Calculated properties

With r²SCAN, we obtain for KRhF₆ in R3̄, no. 148 (remark: doubtful) a volume of 14.1 Å³ per atom. Calculations on CaLa₂Ag₆ in P6/mmm, no. 191 ([112̄0] axis strained uniaxially by -0.8%) with HSE06 yield a volume of 25.1 Å³ per atom. Calculations on BeTe in F4̄3m, no. 216 ([110] axis strained uniaxially by -2.4%) with HSE06 yield a volume of 22.0 Å³ per atom. With PBEsol, we obtain for Fe₂MnPdNi₄ in P4/mmm, no. 123 a volume of 11.4 Å³ per atom. With vdW-DF-cx, we obtain for Ni₄Cd₃Al in I4/mmm, no. 139 a volume of 14.0 Å³ per atom. Calculations on Ba2TiO4 in I4/mmm with rigid-ion Morse (force field) yield a volume of 15.3 Å³ per atom. In the lab, Ba2TiO4 (P21/c) shows a volume of 17.65 Å³/atom (diffraction). With r²SCAN, we obtain for In₈Ge₃ in C2/m, no. 12 a volume of 24.3 Å³ per atom. Calculations on Eu2PBr in R-3m (-1% uniaxial strain along [11-20]) with PBEsol yield a volume of 26.4 Å³ per atom. When unstrained Eu2PBr (R-3m) is measured, the volume is 30.39 Å³/atom (diffraction).